First-principles data

TeO2 (Aea2)
functional: rev-vdW-DF2
cell volume per atom: 14.0 Å³/atom
experiment: TeO2 (P41212): volume = 14.70 Å³/atom (diffraction)

LuAu2 (P6/mmm), +1.2% uniaxial strain along [0001]
functional: DFT-PBEsol
remark: without LO-TO splitting
top zone-centre optical mode: 158 cm-1

Zr6ZnSb2 (P-62m)
functional: PET-OMat-S (machine-learned potential)
formation energy per atom: -0.51 eV/atom

C₈H₁₉AlCl₂N₂ (P2₁)
functional: rVV10
cell volume per atom: 9.3 Å³/atom
experiment: volume = 9.81 Å³/atom (100 K, diffraction)

C₈H₁₂P₄ (P1̄)
functional: r²SCAN+D3(BJ)
me*: 2.02 m0

intermetallic Co₃Ru₂ (P4/mmm)
functional: MACE-MPA-0 (machine-learned potential)
formation energy per atom: 0.17 eV/atom

NiPt₃Si₈ (nickel platinum silicide) (Pm3̄m)
functional: LAK
density of states within about 0.4 eV of the Fermi energy: 0.237 states/eV per atom

intermetallic Mn₃FeCo₂Ni₆ (Pmm2)
functional: MACE-MPA-0 (machine-learned potential)
formation energy per atom: -0.06 eV/atom

Hf₃Ni₃Ge₂Si (P6̄2m), +2.4% biaxial strain in the (10-10) plane
functional: DFT-r2SCAN
cell volume per atom: 15.2 Å³/atom

Sn₄C₂AsSe (P6̄m2)
functional: DFT-PBEsol
cell volume per atom: 18.5 Å³/atom

ZrS₂ (zirconium disulphide) (Fd3̄m)
functional: rSCAN
cell volume per atom: 23.8 Å³/atom

In7P5As2 (I-4m2), +3% biaxial strain in the (100) plane
functional: DFT-r2SCAN
cell volume per atom: 27.6 Å³/atom

Co2Pt2Cu3 (C2/m), +1.5% biaxial strain in the (001) plane, other dimensions held
functional: DFT-PBEsol
net spin moment: 0.56 μ_B/atom

intermetallic Rh₄NiAl₅ (P4/mmm)
functional: vdW-DF-C09
cell volume per atom: 13.1 Å³/atom

C18H10Te2 (P21/c)
functional: rVV10
remark: without LO-TO splitting
top zone-centre optical mode: 3118 cm-1

ordered SrTe₀.₇₅S₀.₂₅ (Pm3̄m), +2% uniaxial strain along [001]
functional: DFT-PBEsol
strain energy: 3.381 meV/atom
uniaxial tensile stress (negative in compression): 1.576 GPa